Formula  Theory  Result  experiment
B1 PbTe  LDA  G_VRH 29.37 GPa; Hill-averaged Young's modulus 73.37 GPa; single-crystal elastic constant C11 137.5 GPa; single-crystal elastic constant C12 4.37 GPa; single-crystal elastic constant C44 15.74 GPa  shear modulus 22.6 GPa, Young's modulus 56 GPa (cubic, 293 K, polycrystal average from single-crystal data), C11 107.95 GPa (single crystal, 303.2 K), C12 7.64 GPa (altaite, 298 K), C44 14.89 GPa (10 K, measured by Houston et al.)
antifluorite K2O  PET-OMAD-S (machine-learned potential)  G_VRH 12.49 GPa; Hill-averaged Young's modulus 32.98 GPa; single-crystal elastic constant C11 63.06 GPa; single-crystal elastic constant C12 14.32 GPa; single-crystal elastic constant C44 7.71 GPa; frequency of the highest optical mode at Γ in the computed cell 289.6 1/cm  -